Calculated properties

[LDA] In2GaBSb2As2 (Pmm2), on the lattice of In2GaBSb2P2: near-Fermi-level density of states (DOS, window half-width ≈ 0.2 eV) = 0.110 states/eV per atom
[SevenNet-0 (machine-learned potential)] ScMo5 (C2/m), +0.75% biaxial strain in the (001) plane: elastic strain energy = 0.621 meV atom⁻¹, mean in-plane stress σ∥ (positive = tensile) = 0.827 GPa
[PBEsol] MgCu2SnSe3Te (Cm): V/N = 24.9 Å³/atom
[HSE06] indium thallium aluminum antimonide In2TlAl2Sb5 (Imm2), under 3 GPa pressure: calculated minimum direct band gap = 0.848 eV
[r²SCAN] copper zirconium telluride Cu2ZrTe3 (C2/m), under 4 GPa pressure: maximum first-shell Zr–neighbour separation r_max = 3.035 Å, volumetric strain = -7.373 %
[HSE06] Rb4BiAsSb4 (Fmm2): E_form = -0.37 eV per atom
[PBEsol] Nb-Al compound NbAl (Cmcm): near-Fermi-level density of states (DOS, window half-width ≈ 0.2 eV) = 0.353 states/eV per atom, mean magnitude of the group velocity on the Fermi surface = 4.588 10⁵ m/s
[LDA+U] palladium nickel fluoride PdNiF6 (R-3), [0001]–[11-20] shear strain: +2.25%: largest on-site spin moment = 1.818 Bohr magnetons
[PET-MAD-S 1.6 (machine-learned potential)] lithium barium zirconium sulfide Li2Ba2ZrS5 (C2/m): isotropic shear modulus μ (Hill approximation) = 27.93 GPa, Hill Young's modulus EH = 69.53 GPa, Poisson's ratio from the Hill-averaged bulk and shear moduli = 0.244, longitudinal sound velocity vl (polycrystalline) = 4.659 km s⁻¹, transverse elastic wave velocity in the polycrystal = 2.710 km s⁻¹, Debye temperature derived from elastic moduli = 312.2 K
[r²SCAN] BaZnOS (Cmcm): E_form = -2.07 eV per atom
[HSE06] tantalum silicide Ta2Si (I4/mcm), ε_biax = +3% in the (001) plane: V/N = 16.6 Å³/atom
[MACE-MPA-0 (machine-learned potential)] zinc blende BeTe: V/N = 23.2 Å³/atom
[PBEsol] In4AlPAs4 (R3m), -2% [11-20] uniaxial strain (remark: without LO-TO splitting): ω_max(Γ) = 355 cm^-1
[PBEsol] tetragonal KN3, -1% [100] uniaxial strain: V/N = 16.1 Å³/atom; vs experimental value: unstrained KN3 (I4/mcm): volume = 16.62 Å³/atom (diffraction)
[PET-MAD-S 1.6 (machine-learned potential)] barium thallium oxide Ba2Tl2O5 (Ima2), ε_biax = +1.2% in the (001) plane: V/N = 18.5 Å³/atom; vs experimental value: unstrained Ba2Tl2O5 (Pnma): volume = 18.17 Å³/atom (diffraction)
[r²SCAN] sodium iodide NaI2 (C2/m) (remark: without LO-TO splitting): ω_max(Γ) = 176 cm^-1